First-principles data

alpha-tellurium dioxide (space group P41212) by HSEsol → energy of formation -1.0 eV/atom; vs experiment: formation enthalpy -322.7 kJ/mol (298.15 K)
Ta5Al3C (space group P63/mcm) by DFT-r2SCAN → bulk modulus 198 GPa
monoclinic K2Zn2Mo3O12 (space group P21/c) by r2SCAN+U → net moment 0.0 μB/atom
Ag2MgSiSeS3 (space group Cm) by DFT-r2SCAN → volume 22 Å³/atom
monoclinic AgGaOS (space group P21/c) by DFT-r2SCAN → density-of-states mass of the electrons 0.33 mₑ, density-of-states mass of the holes 5.97 mₑ, electrons' least distance to the next band, among the states near their edge 0.48 eV, electron mass in the lightest direction 0.23 mₑ, electron mass in the heaviest direction 0.43 mₑ, distance from the electrons' edge to the other spin's 0.00 eV
orthorhombic ThSnGe (space group Cmcm), (021) slab by r2SCAN+rVV10 → surface energy 1.1 J/m2
CaCu9Sn4 (space group I4/mcm), (001) surface by DFT-r2SCAN → surface energy 0.8 J/m2
perovskite KNiF3 (space group Pm-3m) by DFT-r2SCAN → largest atomic moment 1.68 μB, magnetisation 0.00 T, lead of parallel spins over the best other order -113 meV per magnetic atom; vs experiment: ordered moment 1.9 μB (perovskite, for Ni, neutron diffraction)